{"formula": "orthorhombic GaB3Sb4", "sg": "Amm2, No. 38", "xc": "DFT-PBEsol", "bulk modulus [GPa]": 85}
{"formula": "orthorhombic SnCdSeTe", "sg": "Pmm2, No. 25", "xc": "DFT-PBEsol", "bulk modulus [GPa]": 37}
{"formula": "B1 LaS", "xc": "DFT (LDA)", "bulk modulus [GPa]": 97, "experiment": "bulk modulus = 83 GPa (fcc)"}
{"formula": "rocksalt TiN", "xc": "DFT-PBEsol", "bulk modulus [GPa]": 303, "experiment": "bulk modulus = 325 GPa (cubic)"}
{"formula": "inverse perovskite Ba3PbO", "sg": "Pm-3m", "xc": "DFT-r2SCAN", "bulk modulus [GPa]": 39}
{"formula": "Sr2RuPbO6", "sg": "P4/mmm", "xc": "MACE-MPA-0 (machine-learned potential)", "bulk modulus [GPa]": 121}
{"formula": "cubic Li3In", "sg": "Fm-3m, No. 225", "case": "lattice fixed to that of Li3Hg", "xc": "PET-OMat-S (machine-learned potential)", "bulk modulus [GPa]": 29}
{"formula": "hexagonal ScNbB4", "sg": "P6/mmm, No. 191", "xc": "WC", "bulk modulus [GPa]": 248}
{"formula": "B4 MgO", "xc": "DFT-r2SCAN", "bulk modulus [GPa]": 124, "experiment": "MgO (phase not stated): bulk modulus = 156 GPa (isothermal, Murnaghan fit to 94.1 GPa, diamond anvil compression)"}
{"formula": "SnSi3", "sg": "P3m1", "xc": "DFT (LDA)", "bulk modulus [GPa]": 78}
{"formula": "wurtzite HgS", "xc": "PET-OMAD-S (machine-learned potential)", "bulk modulus [GPa]": 58, "experiment": "HgS (cinnabar, P3121): bulk modulus = 19.4 GPa (powder, compressibility data)"}
{"formula": "rhombohedral Zn7S4Se3", "sg": "R3m, No. 160", "xc": "Stillinger-Weber (force field)", "bulk modulus [GPa]": 84}
{"formula": "In3Al2P4Sb", "sg": "Cm", "xc": "PET-OMAD-S (machine-learned potential)", "bulk modulus [GPa]": 64}
{"formula": "cubic LiI", "xc": "SCAN", "bulk modulus [GPa]": 22, "experiment": "bulk modulus = 17.26 GPa (NaCl structure, ultrasonic)"}
{"formula": "SnSi2", "sg": "P-3m1", "case": "on the lattice of GeSi2", "xc": "DFT-PBEsol", "bulk modulus [GPa]": 130}
{"formula": "BaSr2Zr3O9", "sg": "P4/mmm", "xc": "rigid-ion Morse (force field)", "bulk modulus [GPa]": 181}
{"formula": "D03 Fe3Ge", "xc": "DFT-PBE", "bulk modulus [GPa]": 173}
{"formula": "rhombohedral WO2", "sg": "R3m, No. 160", "xc": "rev-vdW-DF2", "bulk modulus [GPa]": 109}
{"formula": "monoclinic HfZrCuP", "sg": "P21/m, No. 11", "xc": "MACE-MPA-0 (machine-learned potential)", "bulk modulus [GPa]": 158}
{"formula": "hexagonal TaWMoAs3", "sg": "P-6m2, No. 187", "xc": "PET-OMAD-S (machine-learned potential)", "bulk modulus [GPa]": 190}
{"formula": "tetragonal LaMnAsBi", "sg": "I4/mmm, No. 139", "xc": "PET-OMat-S (machine-learned potential)", "bulk modulus [GPa]": 60}
{"formula": "monoclinic Na2CuGe2O6", "sg": "P21/c, No. 14", "xc": "SevenNet-0 (machine-learned potential)", "bulk modulus [GPa]": 36}
{"formula": "tetragonal Zn6STe5", "sg": "P-4m2, No. 115", "xc": "Stillinger-Weber (force field)", "bulk modulus [GPa]": 62}
{"formula": "3C-GaP", "xc": "DFT (LDA)", "bulk modulus [GPa]": 90, "experiment": "bulk modulus = 88.3 GPa"}
{"formula": "trigonal MoTi2N3", "sg": "P-3m1, No. 164", "xc": "PET-MAD-S 1.6 (machine-learned potential)", "bulk modulus [GPa]": 270}
{"formula": "tetragonal Ca2ZrPbO6", "sg": "P4/mmm, No. 123", "xc": "MACE-MPA-0 (machine-learned potential)", "bulk modulus [GPa]": 140}
{"formula": "hexagonal Sn2SbBr", "sg": "P-6m2, No. 187", "xc": "PET-OMAD-S (machine-learned potential)", "bulk modulus [GPa]": 37}
{"formula": "In2GaYN4", "sg": "Cm", "xc": "PET-OMat-S (machine-learned potential)", "bulk modulus [GPa]": 119}
{"formula": "LaAl2", "sg": "Fd-3m", "case": "on the lattice of CaAl2", "xc": "PET-OMAD-S (machine-learned potential)", "bulk modulus [GPa]": 71, "experiment": "unstrained LaAl2 (Fd-3m): bulk modulus = 69 GPa"}
{"formula": "orthorhombic In3GaPSb3", "sg": "Pmm2, No. 25", "xc": "DFT-PBEsol", "bulk modulus [GPa]": 50}
{"formula": "orthorhombic SnGe2TiO8", "sg": "Cmm2, No. 35", "xc": "PET-MAD-S 1.6 (machine-learned potential)", "bulk modulus [GPa]": 225}
{"formula": "rhombohedral InAl3O6", "sg": "R3, No. 146", "case": "lattice fixed to that of GaAl3O6", "xc": "MACE-MPA-0 (machine-learned potential)", "bulk modulus [GPa]": 276}